Computed values

Calculations on CdO₅Se₂ (C2/c) with DFT (r2SCAN) yield a net magnetic moment μ of 0.0 μB/atom.
Calculations on Sc4Sn3O12 (P-1) with DFT (r2SCAN) yield a volume per atom of 12 Å³/atom.
Calculations on La2Co2GeSi (P4/nmm) (no spin) with DFT (r2SCAN) yield an E_f of -0.6 eV atom⁻¹.
Calculations on CdCsO₄P (P6₃) (ion: Mn2+) with a hybrid's calculation of manganese's light (HSE06 ΔSCF on r2SCAN+U's structure, scaled to measurement) yield a Mn²⁺ photoluminescence (PL) energy of 2.47 eV.
Calculations on GaAs, doped with 10^16.5 cm⁻³ Be, grown at 480 °C with anion share 0.8 with VASP (PBEsol) (remark: an upper limit) yield a log10 of the compensating charge density in e/cm³ of 12.
With DFT (r2SCAN), we obtain for Nd₃O₁₄Ti₄Y (213̄1) (R3̄m) an E_surf of 1.2 J m-2.
With our DFT code (r2SCAN), we obtain for Si:Ga ([Ga] = 10^19.63 cm⁻³) grown at 900 °C a log10 p (cm^-3) of 19.63 and a supersaturation expressed as a chemical potential difference of -0.200 eV.
Calculations on Ga₃Ge₂IrSc₃ (P6̄2m) with DFT (r2SCAN) yield a net magnetic moment μ of 0.0 μB/atom.
Calculations on AlBBaO₄ (Cccm) with DFT (r2SCAN) yield a ⟨γ⟩_Wulff of 0.46 J m-2, an area fraction of the dominant facet family in the Wulff shape of 46 %, a Wulff shape flatness of 1.77, an elongation of the equilibrium crystal shape of 2.14, an equilibrium crystal shape (ECS) sphericity Ψ of 0.74 and a 5 nm particle formation energy of -3.027 eV atom⁻¹.
Calculations on SiO₂ with the CAN topology at 338 K and 3 bar with PBE-D3(BJ) yield an energy ΔE above the quartz-type phase of 10.4 kJ/mol per T.
With DFT (PBEsol), we obtain for PuS (R-3m) an energy to promote an f electron to empty band states (Hubbard-I limit) of 2.4 eV.
With r2SCAN+rVV10, we obtain for Au₂CaO₄ (I4₁/a) an E_f of -1.3 eV atom⁻¹.
With DFT (r2SCAN), we obtain for Cl₂Hg₃Se₂ (I2₁3) an energy relative to competing phases of -56 meV per atom.
With DFT (PBE), we obtain for Au₃Cd (I4/mmm) a volume per atom of 19 Å³/atom. In the lab, Au3Cd (P4/mmm) shows a volume of 17.46 Å³/atom (diffraction).
With a learned potential, at 300 K with vibrations, on a structure that the potential relaxed and DFT didn't, we obtain for CsPd₃Sb₃Sr (C2/m) a volume at 300 K from a machine-learned potential including vibrational effects of 26.17 Å³/atom.
With DFT (r2SCAN), we obtain for Ba₃O₄Sr (R3̄m) a density ρ of 5.79 g/cm3, an energy relative to competing phases of 18 meV per atom and a cohesive energy E_c of 5.20 eV atom⁻¹.